Calculated properties

RuTiBr6 (No. 162), (0001) biaxial strain, ε∥ = +1%, ε⊥ = 0
functional: rev-vdW-DF2
elastic strain energy: 0.181 meV per atom
avg. in-plane stress (+ = tension): 0.301 GPa

BaSi2 (No. 212), at 3 GPa
functional: DFT (PBEsol)
cell volume per atom: 24 A^3/atom
experimental value: BaSi2 (P-3m1) at ambient pressure: volume = 25.20 Å³/atom (diffraction)

Ni4Co (No. 87)
functional: DFT (r2SCAN)
density of states within about 0.2 eV of the Fermi energy: 1.158 states/eV per atom
spin polarization around the Fermi energy: -76.27 %
largest single-site spin moment (m_max): 1.995 Bohr magnetons
μ_orb of the most magnetic element: 0.076 Bohr magnetons

UPd4Sn (F-43m)
functional: PBEsol+SOC
remark: doubtful
largest single-site spin moment (m_max): 0.002 Bohr magnetons

RuCa3S6 (No. 167)
functional: DFT (PBEsol)
heat of formation: -1.2 eV atom⁻¹

Ba2Li2STeF2 (P4mm)
functional: hybrid DFT (HSE06)
theoretical Eg (direct): 3.537 eV
median of the energy distribution of optical transitions: 7.049 eV

Zn2AlPN4 (I-4)
functional: DFT (r2SCAN)
hole effective mass mh* harmonically averaged over directions: 1.159 mₑ

FeBi2TiO6 (No. 148), (0001) biaxial strain, ε = -3%
functional: DFT (PBEsol)
magnetic moment per atom: 0.4 μB per atom

C10H4N2S2 (No. 14)
functional: PET-OMat-S+D3(BJ) (machine-learned potential)
cell volume per atom: 12 A^3/atom
experimental value: volume = 12.86 Å³/atom (293 K, diffraction)

BaHfP2O8 (P-3m1)
functional: MACE-MPA-0+D3(BJ) (machine-learned potential)
C44: 42.22 GPa
polycrystalline Poisson's ratio ν (Hill average): 0.262
vL (polycrystal): 5.117 km s⁻¹
polycrystalline transverse sound velocity: 2.906 km s⁻¹
elastic Debye temperature θD: 387.9 K

HgPbBaO2Cl2 (No. 8)
functional: DFT (PBEsol)
cell volume per atom: 23 A^3/atom

Co2IrW2Si4 (No. 156)
functional: DFT (r2SCAN)
C33: 349.9 GPa
C44: 81.90 GPa
polycrystalline Poisson's ratio ν (Hill average): 0.326
vL (polycrystal): 5.753 km s⁻¹
polycrystalline transverse sound velocity: 2.923 km s⁻¹
elastic Debye temperature θD: 399.5 K